Computed values

* (110) ordered Mg<sub>0.5</sub>Zn<sub>0.5</sub>Ag surface (space group Fm-3m), 6.8 Å thick: GGA-PBEsol D(E) averaged from about 0.2 eV below to about 0.2 eV above E<sub>F</sub> 0.403 states/eV per atom
* SiSbTe₃ (space group R3̄): r2SCAN+D3(BJ) unit cell dimension a 7.199 Å, lattice constant c 21.63 Å, ρ<sub>calc</sub> 5.465 g/cm³, average nearest-neighbor distance ⟨d<sub>NN</sub>⟩ 2.592 Å, avg. interlayer spacing 7.211 Å [experiment: a = 7.167, c = 21.186 Å (single crystal, 293 K, single-crystal X-ray diffraction)]
* stannite Cu<sub>2</sub>CdGeTe<sub>4</sub>, Ti-for-Cu substitution, substitution level 1/8: r2SCAN+rVV10 substitution energy -0.04 eV
* Bi<sub>2</sub>Se<sub>2</sub>Te (space group R3m), atomically thin sheet, 2 layers thick: DFT-LDA electron effective mass m* 0.09 mₑ
* (10-10) PdSn surface (space group P6<sub>3</sub>/mmc), 14.1 Å thick: r²SCAN work function φ 4.27 eV
* SrLa<sub>2</sub>Ag<sub>2</sub>Al<sub>7</sub> (space group C2/m), neutral La vacancy defect, 36-atom simulation cell, with respect to the elemental phases: OFR2 (remark: doubtful: it includes the strain energy of another functional's geometry) defect formation enthalpy ΔH<sub>f</sub> 2.69 eV
* Sr3Sn2O7 (space group Cmcm), K substituting for Sr (5-fold site), 1 in 12: HSE net spin magnetisation per cell 1 Bohr magnetons
* (101) Ni<sub>2</sub>Cu surface (space group I4<sub>1</sub>/amd), 10.3 Å thick: vdW-DF2 net magnetic moment μ 0.33 μ_B/atom